Relaxed structures from a DFT study of interstitial K in Dy2O3 (Ia-3)

They can include metastable forms and reference structures, such as a clean host or a free molecule. Learned potentials proposed many of the starting structures, and made any amorphous part.

A periodic cell (Dy64KO96, charge +1), relaxed in r2SCAN:
161
Lattice="-10.5989 -10.5989 0 -10.5989 0 -10.5989 0 -10.5989 -10.5989" pbc="T T T"
O -12.133 -11.997 -20.158
K -19.815 -19.816 -19.815
O -17.286 -16.935 -19.751
O -14.857 -14.404 -19.82
Dy -13.591 -15.905 -18.543
Dy -12.912 -10.591 -18.545
Dy -15.903 -13.247 -18.203
Dy -10.734 -7.834 -18.081
O -17.275 -14.864 -17.403
O -14.529 -11.642 -17.394
O -9.214 -9.585 -17.365
O -16.935 -19.751 -17.286
O -14.864 -17.403 -17.275
O -11.649 -12.083 -17.276
O -19.75 -17.286 -16.936
O -14.405 -14.529 -16.946
O -12.113 -9.198 -16.928
Dy -13.247 -18.202 -15.903
Dy -15.9 -15.9 -15.9
Dy -18.542 -13.592 -15.905
Dy -13.253 -12.911 -15.901
Dy -10.601 -10.603 -15.89
Dy -7.954 -8.309 -15.897
Dy -10.599 -5.275 -15.864
O -14.404 -19.82 -14.858
O -17.403 -17.275 -14.865
O -12.097 -14.529 -14.857
O -9.103 -11.973 -14.867
O -14.409 -9.232 -14.852
O -11.641 -17.394 -14.53
O -16.946 -14.405 -14.53
O -14.857 -12.097 -14.529
O -9.555 -9.1 -14.524
O -11.65 -6.794 -14.519
O -14.529 -16.946 -14.405
O -19.82 -14.858 -14.404
O -9.232 -14.852 -14.41
O -11.978 -11.647 -14.402
O -6.67 -9.557 -14.411
Dy -15.904 -18.542 -13.592
Dy -10.606 -13.246 -13.594
Dy -12.911 -15.9 -13.253
Dy -8.293 -10.601 -13.25
Dy -3.021 -10.598 -13.269
Dy -18.202 -15.903 -13.248
Dy -13.594 -10.607 -13.246
Dy -12.906 -5.301 -13.24
Dy -10.591 -18.545 -12.913
Dy -15.9 -13.253 -12.911
Dy -5.301 -13.24 -12.906
Dy -10.601 -7.951 -12.902
O -11.997 -20.158 -12.133
O -9.198 -16.928 -12.113
O -14.529 -14.857 -12.098
O -17.276 -11.649 -12.083
O -6.668 -11.64 -12.102
O -11.979 -9.554 -12.096
O -9.229 -6.344 -12.099
O -11.647 -14.402 -11.978
O -20.158 -12.133 -11.998
O -9.554 -12.096 -11.98
O -14.866 -9.103 -11.973
O -4.261 -9.103 -11.975
O -6.349 -6.799 -11.976
O -11.644 -3.79 -11.971
O -6.794 -14.518 -11.65
O -12.083 -17.276 -11.65
O -17.394 -14.529 -11.642
O -14.401 -11.978 -11.647
O -3.79 -11.971 -11.644
O -9.105 -9.231 -11.647
O -12.101 -6.668 -11.641
Dy -7.834 -18.08 -10.735
Dy -10.603 -15.89 -10.602
Dy -5.275 -15.863 -10.599
Dy -13.246 -13.594 -10.607
Dy -18.545 -12.913 -10.591
Dy -7.951 -12.902 -10.601
Dy -15.89 -10.601 -10.603
Dy -10.602 -10.603 -10.603
Dy -5.303 -10.599 -10.597
Dy -13.25 -8.293 -10.601
Dy -2.664 -8.28 -10.601
Dy -7.954 -7.612 -10.601
Dy -10.596 -5.303 -10.6
Dy -5.304 -5.308 -10.609
Dy -13.268 -3.021 -10.598
O -9.099 -14.524 -9.555
O -12.096 -11.979 -9.554
O -17.364 -9.213 -9.586
O -6.799 -9.231 -9.558
O -14.411 -6.67 -9.558
O -3.804 -6.675 -9.553
O -9.104 -3.934 -9.555
O -9.584 -17.365 -9.215
O -14.852 -14.41 -9.232
O -16.928 -12.113 -9.198
O -6.344 -12.099 -9.229
O -11.647 -9.106 -9.231
O -1.074 -9.118 -9.232
O -9.557 -6.8 -9.231
O -11.973 -14.866 -9.103
O -9.231 -11.647 -9.106
O -14.524 -9.555 -9.099
O -3.934 -9.555 -9.104
O -6.673 -6.346 -9.108
O -11.975 -4.261 -9.103
O -9.231 -1.075 -9.118
Dy -10.601 -13.25 -8.293
Dy -15.897 -7.954 -8.309
Dy -5.31 -7.954 -8.293
Dy -10.601 -2.664 -8.281
Dy -8.309 -15.897 -7.954
Dy -12.901 -10.601 -7.951
Dy -7.612 -10.601 -7.954
Dy -8.292 -5.311 -7.954
Dy -3.014 -5.289 -7.959
Dy -18.08 -10.735 -7.834
Dy -10.601 -7.954 -7.612
Dy -5.262 -2.689 -7.594
O -14.518 -11.65 -6.794
O -9.231 -9.557 -6.8
O -11.975 -6.349 -6.799
O -6.671 -4.265 -6.797
O -9.557 -14.411 -6.67
O -11.64 -12.102 -6.668
O -6.347 -9.108 -6.673
O -4.265 -6.797 -6.671
O -1.425 -6.288 -6.741
O -9.553 -3.804 -6.675
O -6.799 -11.976 -6.349
O -12.099 -9.229 -6.344
O -9.108 -6.673 -6.347
O -3.798 -3.931 -6.337
O -6.74 -1.425 -6.288
Dy -13.239 -12.906 -5.301
Dy -15.863 -10.599 -5.275
Dy -10.599 -10.597 -5.303
Dy -5.308 -10.609 -5.305
Dy -7.954 -8.293 -5.31
Dy -2.688 -7.594 -5.263
Dy -10.608 -5.304 -5.309
Dy -5.305 -5.306 -5.306
Dy -7.958 -3.015 -5.289
O -9.103 -11.975 -4.262
O -6.797 -6.671 -4.265
O -1.501 -3.927 -4.248
O -9.555 -9.104 -3.934
O -6.336 -3.798 -3.931
O -4.247 -1.502 -3.927
O -11.971 -11.644 -3.79
O -6.674 -9.553 -3.804
O -3.931 -6.337 -3.799
Dy -10.598 -13.268 -3.021
Dy -5.289 -7.958 -3.015
Dy -8.28 -10.601 -2.664
Dy -7.594 -5.262 -2.689
O -3.926 -4.248 -1.502
O -6.287 -6.74 -1.425
O -9.118 -9.231 -1.075
Dy -0.195 -0.194 -0.195

A periodic cell (Dy64KO96, atomic moments summing to 0.7 μB), relaxed in r2SCAN:
161
Lattice="-10.5989 -10.5989 0 -10.5989 0 -10.5989 0 -10.5989 -10.5989" pbc="T T T"
O -12.149 -12.005 -20.08
K -19.917 -19.916 -19.917
O -14.844 -14.386 -19.836
O -17.274 -16.927 -19.745
Dy -13.589 -15.889 -18.561
Dy -12.923 -10.582 -18.541
Dy -15.901 -13.251 -18.214
Dy -10.718 -7.841 -18.092
O -17.276 -14.862 -17.4
O -14.537 -11.645 -17.389
O -9.215 -9.567 -17.39
O -16.927 -19.745 -17.274
O -14.861 -17.4 -17.277
O -11.647 -12.086 -17.258
O -19.745 -17.274 -16.927
O -14.405 -14.529 -16.949
O -12.102 -9.199 -16.914
Dy -13.251 -18.213 -15.901
Dy -15.902 -15.903 -15.903
Dy -18.56 -13.589 -15.889
Dy -13.254 -12.909 -15.904
Dy -10.6 -10.603 -15.899
Dy -7.947 -8.301 -15.901
Dy -10.6 -5.262 -15.85
O -17.4 -17.276 -14.862
O -12.101 -14.528 -14.857
O -9.104 -11.976 -14.869
O -14.41 -9.234 -14.856
O -14.386 -19.836 -14.844
O -11.645 -17.389 -14.537
O -16.948 -14.406 -14.529
O -14.857 -12.101 -14.528
O -9.551 -9.1 -14.534
O -11.65 -6.801 -14.525
O -14.529 -16.949 -14.406
O -9.234 -14.856 -14.41
O -19.836 -14.844 -14.386
O -11.977 -11.644 -14.402
O -6.67 -9.56 -14.409
Dy -15.888 -18.56 -13.589
Dy -10.608 -13.249 -13.599
Dy -18.213 -15.901 -13.251
Dy -12.909 -15.904 -13.254
Dy -8.299 -10.604 -13.255
Dy -2.983 -10.667 -13.219
Dy -13.599 -10.608 -13.249
Dy -12.903 -5.32 -13.243
Dy -10.582 -18.541 -12.923
Dy -15.903 -13.254 -12.909
Dy -5.32 -13.243 -12.903
Dy -10.602 -7.959 -12.909
O -12.005 -20.08 -12.148
O -9.199 -16.915 -12.102
O -14.527 -14.857 -12.101
O -17.258 -11.647 -12.086
O -6.703 -11.646 -12.102
O -11.981 -9.566 -12.101
O -9.225 -6.366 -12.104
O -11.644 -14.402 -11.977
O -20.08 -12.149 -12.006
O -9.566 -12.101 -11.981
O -14.869 -9.105 -11.976
O -4.266 -9.123 -11.97
O -6.343 -6.805 -11.979
O -11.616 -3.898 -11.991
O -9.109 -9.238 -11.652
O -12.086 -17.259 -11.647
O -17.389 -14.537 -11.645
O -6.801 -14.525 -11.65
O -14.402 -11.977 -11.644
O -3.898 -11.99 -11.617
O -12.102 -6.703 -11.646
Dy -7.841 -18.092 -10.718
Dy -13.218 -2.983 -10.667
Dy -10.603 -15.9 -10.6
Dy -5.261 -15.849 -10.6
Dy -13.249 -13.599 -10.608
Dy -18.541 -12.923 -10.582
Dy -7.959 -12.908 -10.602
Dy -15.9 -10.6 -10.603
Dy -10.606 -10.606 -10.606
Dy -5.326 -10.599 -10.599
Dy -13.255 -8.299 -10.604
Dy -2.67 -8.271 -10.603
Dy -7.953 -7.619 -10.606
Dy -10.598 -5.326 -10.599
Dy -5.306 -5.311 -10.613
O -9.1 -14.534 -9.551
O -12.101 -11.981 -9.566
O -17.39 -9.215 -9.567
O -14.409 -6.67 -9.561
O -3.814 -6.672 -9.553
O -9.102 -3.96 -9.559
O -6.821 -9.229 -9.546
O -9.567 -17.389 -9.215
O -14.856 -14.41 -9.235
O -16.915 -12.102 -9.199
O -6.365 -12.104 -9.225
O -11.652 -9.109 -9.238
O -1.139 -9.082 -9.205
O -9.546 -6.821 -9.229
O -11.977 -14.869 -9.105
O -9.238 -11.652 -9.11
O -14.534 -9.552 -9.1
O -3.96 -9.559 -9.102
O -6.675 -6.346 -9.113
O -11.97 -4.266 -9.123
O -9.206 -1.139 -9.084
Dy -10.604 -13.255 -8.299
Dy -5.318 -7.957 -8.294
Dy -15.901 -7.947 -8.301
Dy -10.603 -2.67 -8.271
Dy -12.908 -10.602 -7.96
Dy -7.619 -10.606 -7.953
Dy -8.293 -5.318 -7.957
Dy -3.015 -5.296 -7.961
Dy -8.301 -15.901 -7.947
Dy -18.092 -10.717 -7.841
Dy -10.606 -7.953 -7.619
Dy -5.271 -2.684 -7.598
O -14.525 -11.65 -6.801
O -9.229 -9.546 -6.821
O -11.978 -6.343 -6.805
O -6.675 -4.266 -6.802
O -9.56 -14.409 -6.67
O -11.646 -12.102 -6.703
O -6.347 -9.113 -6.675
O -4.267 -6.802 -6.675
O -1.418 -6.288 -6.743
O -9.553 -3.814 -6.672
O -12.104 -9.225 -6.365
O -6.805 -11.979 -6.343
O -9.113 -6.675 -6.347
O -3.809 -3.939 -6.349
O -6.743 -1.418 -6.288
Dy -13.243 -12.903 -5.321
Dy -15.85 -10.6 -5.262
Dy -10.598 -10.599 -5.327
Dy -5.311 -10.613 -5.307
Dy -7.957 -8.293 -5.318
Dy -2.684 -7.598 -5.271
Dy -10.613 -5.306 -5.311
Dy -5.309 -5.309 -5.309
Dy -7.961 -3.015 -5.296
O -9.123 -11.97 -4.267
O -6.802 -6.675 -4.267
O -1.522 -3.921 -4.247
O -9.559 -9.102 -3.96
O -11.99 -11.617 -3.898
O -6.349 -3.809 -3.939
O -4.247 -1.522 -3.922
O -6.672 -9.553 -3.815
O -3.939 -6.349 -3.809
Dy -10.667 -13.218 -2.984
Dy -5.296 -7.961 -3.015
Dy -8.27 -10.603 -2.67
Dy -7.598 -5.271 -2.685
O -3.921 -4.247 -1.523
O -6.288 -6.743 -1.418
O -9.082 -9.205 -1.139
Dy -0.311 -0.312 -0.311

A periodic cell (Dy32KO48, charge +1), relaxed in HSE06:
81
Lattice="0 0 -10.5989 0 10.5989 0 10.5989 0 0" pbc="T T T"
Dy 2.655 8.296 -10.595
O 3.83 1.389 -9.589
O 6.795 3.93 -9.56
O 1.505 6.672 -9.558
O 9.064 9.198 -9.561
K 1.391 1.386 -9.216
O 9.538 1.483 -9.238
O 1.018 3.827 -9.22
O 3.917 4.268 -9.152
O 6.346 6.795 -9.225
O 4.275 9.082 -9.202
O 6.672 1.047 -9.097
O 9.227 6.327 -9.099
O 1.367 9.536 -9.12
Dy 5.298 2.646 -8.31
Dy 0.002 7.941 -8.287
Dy 2.294 5.299 -7.959
Dy 7.587 5.306 -7.953
Dy 8.296 0.009 -7.949
Dy 3.12 10.465 -7.837
Dy 5.337 7.915 -7.589
Dy 10.467 2.766 -7.485
O 1.387 1.016 -6.775
O 3.93 6.326 -6.808
O 6.68 9.557 -6.798
O 4.265 1.453 -6.687
O 6.327 3.797 -6.674
O 9.177 4.314 -6.747
O 1.044 6.796 -6.675
O 9.559 9.112 -6.675
O 9.083 1.403 -6.328
O 1.453 3.918 -6.34
O 6.808 6.669 -6.339
O 3.857 9.177 -6.291
Dy 0.003 0.005 -5.296
Dy 2.645 2.295 -5.306
Dy 7.915 3.016 -5.268
Dy 5.298 5.298 -5.306
Dy 10.596 5.325 -5.27
Dy 2.651 7.588 -5.298
Dy 7.958 8.297 -5.302
Dy 5.334 10.597 -5.279
O 6.794 1.38 -4.259
O 3.797 3.931 -4.279
O 9.098 6.674 -4.256
O 1.505 9.227 -4.276
O 1.047 1.507 -3.932
O 9.557 3.806 -3.925
O 4.265 6.809 -3.935
O 6.348 9.098 -3.93
O 3.929 1.045 -3.81
O 6.669 4.265 -3.796
O 1.379 6.347 -3.811
O 9.226 9.558 -3.789
Dy 5.306 2.652 -3.017
Dy 10.595 7.938 -3.025
Dy 2.317 0.002 -2.664
Dy 3.015 5.337 -2.689
Dy 7.579 10.596 -2.666
Dy 8.297 5.302 -2.646
Dy 0.009 2.656 -2.309
Dy 5.302 7.959 -2.307
O 9.197 1.042 -1.539
O 1.402 4.275 -1.524
O 6.675 6.35 -1.507
O 3.928 9.56 -1.492
O 6.328 1.506 -1.377
O 4.314 3.859 -1.428
O 9.557 6.816 -1.378
O 1.042 9.066 -1.407
O 1.482 1.366 -1.067
O 9.11 3.929 -1.045
O 3.806 6.68 -1.048
O 6.816 9.226 -1.047
Dy 10.408 10.41 -0.196
Dy 2.764 3.12 -0.138
Dy 5.308 0.005 -0.001
Dy 7.941 2.318 -0.003
Dy 0.004 5.309 -0.002
Dy 5.324 5.335 -0.008
Dy 7.937 7.58 -0.009

A periodic cell (Dy32KO48, charge -1), relaxed in HSE06:
81
Lattice="0 0 -10.5989 0 10.5989 0 10.5989 0 0" pbc="T T T"
Dy 5.269 0.013 -10.567
Dy 7.939 2.326 -10.596
Dy 0.011 5.297 -10.58
Dy 2.659 8.29 -10.593
O 3.801 1.426 -9.607
O 6.788 3.939 -9.552
O 1.528 6.658 -9.55
O 9.059 9.2 -9.477
K 1.349 1.318 -9.312
O 9.498 1.512 -9.225
O 1.051 3.8 -9.217
O 3.933 4.284 -9.152
O 6.373 6.823 -9.24
O 4.238 9.094 -9.161
O 1.336 9.54 -9.239
O 6.647 1.057 -9.081
O 9.248 6.334 -9.099
Dy 5.264 2.632 -8.298
Dy 0.073 7.995 -8.235
Dy 7.605 5.322 -7.967
Dy 8.288 0.024 -7.943
Dy 2.296 5.288 -7.949
Dy 2.994 10.352 -7.731
Dy 5.345 7.926 -7.588
Dy 10.481 2.76 -7.506
O 1.381 1.127 -6.832
O 3.923 6.332 -6.818
O 6.685 9.566 -6.792
O 4.245 1.422 -6.681
O 6.315 3.79 -6.668
O 9.172 4.309 -6.739
O 0.987 6.684 -6.675
O 9.504 9.096 -6.69
O 9.104 1.397 -6.334
O 1.459 3.926 -6.316
O 6.804 6.661 -6.348
O 3.97 9.163 -6.206
Dy 2.566 7.644 -5.363
Dy 0.083 10.535 -5.387
Dy 5.373 0.018 -5.266
Dy 2.653 2.31 -5.311
Dy 7.922 2.994 -5.27
Dy 5.289 5.317 -5.302
Dy 7.957 8.301 -5.306
Dy 10.588 5.317 -5.242
O 3.801 3.938 -4.273
O 6.837 1.374 -4.213
O 9.07 6.675 -4.237
O 1.499 9.226 -4.206
O 1.062 1.498 -3.97
O 4.246 6.826 -3.955
O 9.538 3.793 -3.92
O 6.371 9.096 -3.907
O 9.231 9.598 -3.908
O 3.954 1.061 -3.807
O 6.664 4.263 -3.802
O 1.352 6.372 -3.802
Dy 5.329 2.641 -2.997
Dy 10.523 8.003 -2.973
Dy 2.337 0.009 -2.663
Dy 3 5.365 -2.707
Dy 8.299 5.285 -2.635
Dy 7.644 10.522 -2.597
Dy 0.027 2.65 -2.327
Dy 5.289 7.967 -2.312
O 9.199 1.13 -1.544
O 1.406 4.287 -1.527
O 6.687 6.362 -1.52
O 3.931 9.567 -1.483
O 6.327 1.487 -1.357
O 4.331 3.879 -1.429
O 9.598 6.708 -1.383
O 1.128 9.05 -1.424
O 1.515 1.398 -1.13
O 3.817 6.676 -1.057
O 9.117 3.922 -1.029
O 6.711 9.216 -0.994
Dy 10.325 10.301 -0.288
Dy 2.775 3.124 -0.139
Dy 8.013 7.634 -0.065
Dy 5.343 5.359 -0.003

A periodic cell (Dy32KO48, net moment 1 μB), relaxed in HSE06:
81
Lattice="0 0 -10.5989 0 10.5989 0 10.5989 0 0" pbc="T T T"
Dy 5.282 0.014 -10.591
Dy 0.014 5.282 -10.591
Dy 2.659 8.285 -10.577
O 6.793 3.942 -9.552
O 1.515 6.644 -9.55
O 3.786 1.394 -9.547
O 9.052 9.197 -9.484
K 1.277 1.279 -9.327
O 9.476 1.522 -9.216
O 1.057 3.787 -9.211
O 6.366 6.82 -9.239
O 4.272 9.097 -9.192
O 6.643 1.055 -9.09
O 3.937 4.28 -9.142
O 9.236 6.327 -9.116
O 1.387 9.478 -9.085
Dy 5.293 2.656 -8.294
Dy 0.002 7.935 -8.274
Dy 7.6 5.325 -7.966
Dy 8.284 0.028 -7.946
Dy 2.311 5.294 -7.95
Dy 3.102 10.489 -7.837
Dy 5.339 7.927 -7.599
Dy 10.488 2.768 -7.502
O 1.393 1.058 -6.819
O 3.935 6.335 -6.802
O 6.673 9.563 -6.791
O 4.279 1.463 -6.668
O 6.335 3.804 -6.67
O 9.189 4.326 -6.748
O 1.052 6.794 -6.664
O 9.564 9.117 -6.684
O 9.096 1.413 -6.332
O 1.462 3.938 -6.325
O 6.807 6.671 -6.347
O 3.857 9.19 -6.28
Dy 0.013 0.014 -5.323
Dy 5.35 0.002 -5.262
Dy 2.655 2.312 -5.312
Dy 7.926 3.007 -5.266
Dy 0.001 5.344 -5.255
Dy 5.306 5.306 -5.299
Dy 2.638 7.601 -5.281
Dy 7.962 8.306 -5.316
O 3.803 3.936 -4.27
O 1.489 9.237 -4.279
O 6.819 1.366 -4.239
O 9.082 6.688 -4.248
O 1.054 1.516 -3.962
O 9.562 3.814 -3.932
O 4.257 6.807 -3.935
O 6.357 9.083 -3.918
O 9.217 9.601 -3.892
O 3.941 1.053 -3.812
O 6.67 4.258 -3.798
O 1.366 6.367 -3.785
Dy 5.324 2.639 -3.005
Dy 10.529 7.997 -2.982
Dy 2.331 0.004 -2.67
Dy 3.006 5.339 -2.679
Dy 8.306 5.289 -2.643
Dy 7.622 10.53 -2.608
Dy 0.027 2.66 -2.32
Dy 5.288 7.962 -2.3
O 9.197 1.122 -1.552
O 1.412 4.273 -1.508
O 6.686 6.357 -1.522
O 3.921 9.565 -1.489
O 6.326 1.489 -1.368
O 4.325 3.857 -1.415
O 9.601 6.713 -1.388
O 1.122 9.053 -1.409
O 1.522 1.389 -1.128
O 9.116 3.921 -1.041
O 3.814 6.673 -1.042
O 6.712 9.217 -1.004
Dy 10.29 10.289 -0.316
Dy 2.768 3.103 -0.116
Dy 7.996 7.623 -0.077
Dy 7.935 2.332 -0.003
Dy 5.343 5.35 -0.005

A periodic cell (Dy32KO48, charge -1), relaxed in HSE06:
81
Lattice="0 0 -10.5989 0 10.5989 0 10.5989 0 0" pbc="T T T"
Dy 5.26 0.02 -10.591
Dy 0.013 5.26 -10.584
Dy 2.657 8.28 -10.57
O 6.794 3.943 -9.552
O 3.767 1.402 -9.526
O 1.518 6.629 -9.549
O 9.049 9.199 -9.451
K 1.236 1.239 -9.369
O 9.445 1.558 -9.193
O 1.078 3.768 -9.202
O 6.353 6.822 -9.233
O 4.266 9.105 -9.185
O 6.628 1.055 -9.086
O 3.947 4.288 -9.135
O 9.241 6.327 -9.131
O 1.408 9.447 -9.051
Dy 5.295 2.659 -8.288
Dy 10.598 7.931 -8.275
Dy 7.602 5.34 -7.981
Dy 8.279 0.035 -7.947
Dy 2.316 5.295 -7.945
Dy 3.098 10.495 -7.83
Dy 5.335 7.928 -7.602
Dy 10.494 2.775 -7.505
O 1.401 1.078 -6.837
O 9.194 4.337 -6.751
O 3.932 6.337 -6.794
O 6.667 9.566 -6.791
O 4.287 1.469 -6.658
O 6.336 3.811 -6.672
O 1.051 6.794 -6.662
O 9.564 9.114 -6.696
O 6.803 6.671 -6.352
O 9.104 1.42 -6.337
O 1.468 3.947 -6.317
O 3.853 9.195 -6.268
Dy 0.019 0.013 -5.345
Dy 2.659 2.317 -5.31
Dy 7.927 3.002 -5.269
Dy 5.309 5.31 -5.295
Dy 2.623 7.603 -5.266
Dy 7.957 8.314 -5.321
Dy 5.363 0.005 -5.248
Dy 0.005 5.357 -5.241
O 6.822 1.371 -4.25
O 3.81 3.932 -4.268
O 9.072 6.696 -4.253
O 1.473 9.241 -4.279
O 1.055 1.519 -3.977
O 9.195 9.646 -3.973
O 9.566 3.814 -3.937
O 4.252 6.803 -3.933
O 6.351 9.073 -3.908
O 3.943 1.052 -3.811
O 6.671 4.252 -3.801
O 1.371 6.354 -3.782
Dy 5.339 2.623 -3.002
Dy 10.447 8.055 -2.945
Dy 2.329 -0.001 -2.674
Dy 3.002 5.335 -2.678
Dy 8.314 5.283 -2.647
Dy 7.66 10.447 -2.55
Dy 0.035 2.657 -2.325
Dy 5.282 7.957 -2.291
O 9.2 1.152 -1.553
O 1.42 4.268 -1.499
O 6.696 6.351 -1.532
O 3.909 9.565 -1.491
O 6.326 1.473 -1.364
O 4.337 3.853 -1.41
O 9.645 6.631 -1.409
O 1.153 9.051 -1.406
O 1.559 1.412 -1.16
O 9.114 3.908 -1.04
O 3.813 6.667 -1.039
O 6.631 9.195 -0.959
Dy 10.237 10.236 -0.366
Dy 8.054 7.66 -0.158
Dy 2.776 3.099 -0.11
Dy 7.931 2.329 -0.006
Dy 5.357 5.363 -0.001

A periodic cell (Dy32KO48, charge +1), relaxed in DD-RSH-CAM:
81
Lattice="0 0 -10.5989 0 10.5989 0 10.5989 0 0" pbc="T T T"
Dy 5.307 0.004 -10.597
Dy 2.657 8.291 -10.595
O 3.818 1.384 -9.58
O 6.791 3.929 -9.554
O 1.503 6.672 -9.554
O 9.069 9.199 -9.556
K 1.381 1.38 -9.223
O 9.539 1.479 -9.237
O 1.026 3.818 -9.222
O 3.915 4.258 -9.155
O 6.349 6.791 -9.224
O 4.271 9.086 -9.2
O 6.672 1.051 -9.101
O 9.229 6.331 -9.103
O 1.368 9.539 -9.125
Dy 5.295 2.644 -8.305
Dy 0.004 7.942 -8.283
Dy 2.3 5.295 -7.96
Dy 7.592 5.307 -7.953
Dy 8.29 0.01 -7.947
Dy 3.111 10.465 -7.839
Dy 5.337 7.915 -7.592
Dy 10.466 2.764 -7.494
O 1.383 1.026 -6.786
O 3.93 6.329 -6.805
O 6.678 9.554 -6.794
O 4.257 1.45 -6.689
O 6.329 3.8 -6.675
O 9.178 4.309 -6.744
O 1.05 6.791 -6.676
O 9.557 9.116 -6.675
O 9.085 1.404 -6.334
O 1.449 3.915 -6.348
O 6.806 6.669 -6.342
O 3.86 9.178 -6.295
Dy 0.003 0.008 -5.298
Dy 5.333 0 -5.28
Dy 2.644 2.3 -5.31
Dy 7.915 3.013 -5.267
Dy -0.001 5.325 -5.272
Dy 5.3 5.3 -5.305
Dy 2.651 7.592 -5.297
Dy 7.959 8.293 -5.302
O 6.791 1.38 -4.255
O 3.799 3.93 -4.276
O 9.102 6.675 -4.251
O 1.502 9.229 -4.272
O 1.051 1.504 -3.932
O 9.554 3.811 -3.926
O 4.263 6.806 -3.936
O 6.353 9.102 -3.93
O 3.929 1.051 -3.813
O 6.669 4.263 -3.798
O 1.38 6.349 -3.813
O 9.228 9.555 -3.79
Dy 5.307 2.652 -3.012
Dy 0 7.936 -3.022
Dy 2.321 0.004 -2.662
Dy 7.582 0 -2.668
Dy 3.012 5.337 -2.689
Dy 8.292 5.302 -2.645
Dy 0.009 2.658 -2.314
Dy 5.302 7.96 -2.312
O 9.198 1.049 -1.535
O 1.403 4.271 -1.52
O 6.674 6.354 -1.503
O 3.929 9.558 -1.488
O 6.331 1.502 -1.375
O 4.309 3.861 -1.426
O 9.555 6.815 -1.376
O 1.048 9.07 -1.405
O 1.478 1.368 -1.065
O 3.81 6.679 -1.051
O 9.115 3.929 -1.047
O 6.814 9.229 -1.049
Dy 10.409 10.411 -0.194
Dy 2.763 3.112 -0.138
Dy 7.942 2.322 -0.003
Dy 0.007 5.308 -0.002
Dy 5.324 5.333 -0.006
Dy 7.936 7.583 -0.006

A periodic cell (Dy32KO48, charge -1), relaxed in DD-RSH-CAM:
81
Lattice="0 0 -10.5989 0 10.5989 0 10.5989 0 0" pbc="T T T"
Dy 5.268 0.013 -10.568
Dy 7.941 2.326 -10.596
Dy 0.01 5.296 -10.581
Dy 2.658 8.29 -10.593
O 3.797 1.425 -9.602
O 6.786 3.938 -9.55
O 1.524 6.66 -9.547
O 9.063 9.2 -9.476
K 1.349 1.318 -9.311
O 9.504 1.508 -9.226
O 1.056 3.797 -9.218
O 3.932 4.281 -9.154
O 6.375 6.82 -9.239
O 4.235 9.097 -9.162
O 1.337 9.547 -9.242
O 6.649 1.059 -9.085
O 9.247 6.336 -9.101
Dy 5.265 2.633 -8.297
Dy 0.073 7.997 -8.235
Dy 7.607 5.321 -7.967
Dy 8.287 0.022 -7.944
Dy 2.297 5.288 -7.949
Dy 2.995 10.359 -7.736
Dy 5.343 7.926 -7.591
Dy 10.485 2.757 -7.509
O 1.382 1.132 -6.836
O 3.923 6.334 -6.815
O 6.685 9.563 -6.79
O 4.244 1.422 -6.681
O 6.318 3.793 -6.67
O 9.173 4.304 -6.739
O 0.99 6.682 -6.676
O 9.501 9.099 -6.691
O 6.801 6.662 -6.351
O 9.107 1.398 -6.339
O 1.457 3.925 -6.32
O 3.97 9.165 -6.212
Dy 2.568 7.646 -5.362
Dy 0.082 10.536 -5.387
Dy 5.371 0.016 -5.266
Dy 2.653 2.312 -5.311
Dy 7.923 2.992 -5.271
Dy 5.29 5.317 -5.301
Dy 7.957 8.299 -5.306
Dy 10.588 5.318 -5.244
O 3.803 3.937 -4.27
O 6.832 1.375 -4.212
O 9.073 6.676 -4.235
O 1.497 9.226 -4.201
O 1.065 1.496 -3.968
O 4.244 6.822 -3.954
O 9.536 3.796 -3.919
O 6.373 9.099 -3.906
O 9.23 9.595 -3.912
O 3.952 1.064 -3.808
O 6.665 4.259 -3.804
O 1.353 6.373 -3.805
Dy 5.328 2.642 -2.996
Dy 10.524 8.002 -2.971
Dy 2.337 0.009 -2.661
Dy 2.999 5.364 -2.706
Dy 8.298 5.286 -2.636
Dy 7.646 10.523 -2.598
Dy 0.025 2.649 -2.327
Dy 5.289 7.966 -2.313
O 9.199 1.131 -1.54
O 1.407 4.283 -1.524
O 6.688 6.364 -1.517
O 3.929 9.564 -1.481
O 6.33 1.486 -1.358
O 4.326 3.879 -1.428
O 9.596 6.704 -1.384
O 1.129 9.054 -1.422
O 1.51 1.397 -1.123
O 3.818 6.676 -1.059
O 9.118 3.921 -1.032
O 6.707 9.216 -0.996
Dy 10.33 10.306 -0.282
Dy 2.772 3.121 -0.135
Dy 8.012 7.635 -0.064
Dy 5.342 5.357 -0.003
